1. L10 PdPt (P4/mmm): PBE enthalpy of mixing ΔH_mix with respect to pure Fm-3m platinum and Fm-3m palladium -29.91 meV per atom
2. Ga2AlAs3 (100) (Imm2, orthorhombic), 4.1 Å film: HSE06@PBE computed minimum direct energy gap 2.522 eV
3. Al3Ni2 (10-11) (R-3m, rhombohedral), 9.5 Å film: EAM (force field) E_surf 1.55 J/m^2
4. akimotoite (magnesium metasilicate), (11-20) face, 7.1 Å film: HSE06@PBE conduction band minimum below the vacuum level 2.57 eV
5. MgZnO2 (Pmc2_1, orthorhombic): GW (G0W0 from PBE) computed electronic band gap 3.65 eV [observed: MgZnO2 (alloy, P63mc): band gap = 4.5 eV (film)]
6. SnSiO4 (010) (Cmmm, orthorhombic), 12.9 Å film: SevenNet-0+D3(BJ) (machine-learned potential) E_surf 1.43 J/m^2
7. tetragonal Be12Ti, neutral vacant beryllium site (14-fold site), 52-atom cell: LDA density of states N(E) averaged over approximately E_F ± 0.4 eV 0.229 states/eV per atom
8. MoAl2 (Cmmm, orthorhombic), cadmium dopant on an aluminum site (site 2 of 3), 1 in 36: PBE density of states N(E) averaged over approximately E_F ± 0.4 eV 0.680 states/eV per atom
9. MgZn3S4 (Pmm2), under +3% of biaxial strain in the (001) plane: PBE cell length a 4.009 angstrom, unit-cell edge length b 8.027 angstrom, length of lattice vector c 5.300 angstrom
10. BiSb3Se3STe2, sheet: HSEsol (remark: doubtful: it includes the strain energy of another functional's geometry) mixing energy relative to isostructural BiSb3Se4Te2 and BiSb3S4Te2 sheets 3.634 meV per atom
11. ZnAs (Pbca), (001) surface, 7.6 Å film: r²SCAN conduction band minimum below the vacuum level 3.83 eV
12. InGaSbAs (11-20) (R3m, rhombohedral), 4.3 Å film: LDA computed electronic band gap 1.13 eV
13. SrMn2O4 (C2/c, monoclinic), neutral vacant strontium site, 28-atom cell: HSEsol computed largest energy gap near the Fermi level 2.268 eV, computed gap between the highest occupied and lowest unoccupied levels 2.268 eV, total spin moment m_s of the cell 0.000 μ_B, largest local magnetic moment (spin contribution) 3.200 μ_B
14. B2NP (11-20) (R3m, rhombohedral), 7.2 Å film: PBEsol conduction band minimum below the vacuum level 4.92 eV
15. Cs2SnBr5Cl (I4mm, tetragonal): PBEsol bulk modulus 11 GPa
16. chalcopyrite GaAlP2 (110), 7.7 Å film: HSE06@PBE conduction band minimum below the vacuum level 4.03 eV
17. Ga6PNAs4 (Cm): LDA formation energy from the elements -0.30 eV/atom
18. Fe6SnGe2Si3 (P3m1, trigonal): WC (remark: doubtful: it includes the strain energy of another functional's geometry) formation energy from the elements -0.26 eV/atom
19. CdAl2O4 (Cmcm): SevenNet-0 (machine-learned potential) mean atomic volume 9.8 Å³ per atom
20. WC-type molybdenum phosphide (11-20), 6.4 Å film: PBE workfunction 4.53 eV
21. delafossite CuRhO2 (11-20), 6.1 Å film: r²SCAN avg. NN distance r_NN 1.865 angstrom, film thickness (nucleus to nucleus) 4.463 angstrom, shortest interatomic distance 1.807 angstrom
22. BaHCl (P4/nmm), (100) surface, 6.5 Å film: PBE conduction band minimum below the vacuum level 1.28 eV
23. rutile hafnia (001), 4.8 Å film: PBEsol E_surf 2.45 J/m^2
24. MgCdZn4O6 (P3m1, trigonal): PBE+D3 computed largest energy gap near the Fermi level 0.579 eV, computed gap between the highest occupied and lowest unoccupied levels 0.579 eV
25. Mg2Ge2As3P (C2, monoclinic): PBE+D3(BJ) electron effective mass 0.08 m₀
26. GaAlPSb (R3m), (11-20) surface, 8.3 Å film: HSE06@PBE computed minimum direct energy gap 1.710 eV
27. Sn3SiS8, neutral vacant sulfur site (site 2 of 3) in a sheet, 24-atom cell: PBEsol computed largest energy gap near the Fermi level 0.508 eV, computed gap between the highest occupied and lowest unoccupied levels 0.503 eV
28. niobium monocarbide (P6_3/mmc, hexagonal): PBE mean atomic volume 11.3 Å³ per atom [observed: NbC (Fm-3m): volume = 11.16 Å³/atom (diffraction)]
29. PtSeTe (11-20) (P-3m1, trigonal), 7.8 Å film: optB86b-vdW (remark: doubtful: it includes the strain energy of another functional's geometry) E_surf 0.99 J/m^2
30. MnPdNi6 (P4/mmm, tetragonal), zinc dopant on a nickel site (next to 4 Mn and 8 Ni), 8.33% Zn: PBEsol density of states N(E) averaged over approximately E_F ± 0.4 eV 1.343 states/eV per atom, spin polarisation in the vicinity of the Fermi level -23.73 %, total spin moment m_s of the cell 12.05 μ_B, largest local magnetic moment (spin contribution) 3.025 μ_B
31. AgMnPO4 (P-1): TPSS (remark: doubtful: it includes the strain energy of another functional's geometry) formation energy from the elements -1.61 eV/atom
32. Pb2ZrRuO6 (I4/m, tetragonal): PBEsol mean atomic volume 13.0 Å³ per atom